Simulation summary

With HSE06, we obtain for Co3CuNi4 [Cm] (remark: doubtful: it includes the strain energy of another functional's geometry) a formation energy of 0.0 eV/atom. With LDA, we obtain for SiSe2 [#14] a formation energy of -0.4 eV/atom. In the lab, SiSe2 (Ibam) shows a formation enthalpy of -180 kJ/mol (298 K, thermochemical tables). Calculations on Ag3SeO3F3 [#146] with PBEsol yield a formation energy of -0.7 eV/atom. With r2SCAN, we obtain for Ru2Te (ruthenium telluride) [#194] a formation energy of 0.4 eV/atom. Calculations on KSbCl4 [#12] with HSE06+D3(BJ) yield a formation energy of -1.3 eV/atom. With PET-OMat-S (machine-learned potential), we obtain for Nb6NiBi2 [P-62m] a formation energy of 0.1 eV/atom. Calculations on SnTaPt2Se8 (tin tantalum platinum selenide) [#10] with rVV10 yield a formation energy of -0.4 eV/atom. With rev-vdW-DF2, we obtain for Sc2CI2 [#166] (R-3m before relaxation) a formation energy of -1.2 eV/atom. With r2SCAN, we obtain for Lu2RhCuGe4 (lutetium rhodium copper germanide) [#38] (remark: doubtful: it includes the strain energy of another functional's geometry) a formation energy of -0.6 eV/atom. With RPA@r2SCAN, we obtain for TiPtSe2Te2 [P-3m1] a formation energy of -0.6 eV/atom. With PBEsol, we obtain for Na5InF8 (sodium indium fluoride) [#166] a formation energy of -2.7 eV/atom. Calculations on Hf3SSe2Te3 [#156] with r2SCAN+rVV10 yield a formation energy of -1.3 eV/atom. With SevenNet-0 (machine-learned potential), we obtain for Zr2WReS8 (zirconium tungsten rhenium sulfide) [#25] (remark: doubtful: it includes the strain energy of another functional's geometry) a formation energy of -0.9 eV/atom. Calculations on ordered MnHgS1.5Te0.5 [#47] with PBEsol (remark: not the ground state) yield a formation energy of -0.1 eV/atom. Calculations on intermetallic WRu2Ni3Al4 [#99] with PBEsol yield a formation energy of -0.5 eV/atom. With TM, we obtain for TaPt6Ge (tantalum platinum germanide) [#123] a formation energy of -0.5 eV/atom. Calculations on LaPtSnSi (lanthanum platinum tin silicide) [#63] with r2SCAN yield a formation energy of -1.1 eV/atom. With WC, we obtain for ordered PbCuCrTe0.5S2.5 [#6] (remark: doubtful: it includes the strain energy of another functional's geometry) a formation energy of -0.5 eV/atom. With r2SCAN, we obtain for intermetallic HfTaAg [#129] a formation energy of 0.0 eV/atom. With revTPSS, we obtain for ordered Cd0.25Hg0.75Se0.75Te0.25 [#38] a formation energy of -0.2 eV/atom. With PET-OMAD-S (machine-learned potential), we obtain for Zr6InSi [P-6m2] a formation energy of -0.3 eV/atom. With SCAN, we obtain for intermetallic Ta5Ni [#123] (remark: doubtful: it includes the strain energy of another functional's geometry) a formation energy of 0.0 eV/atom. With rMS-RPBEl, we obtain for ordered Sn0.5Si4.5C [#156] (remark: doubtful: it includes the strain energy of another functional's geometry) a formation energy of 0.6 eV/atom. With rSCAN, we obtain for CsNbO3 (cesium niobium oxide) [#99] (remark: doubtful: it includes the strain energy of another functional's geometry) a formation energy of -2.7 eV/atom.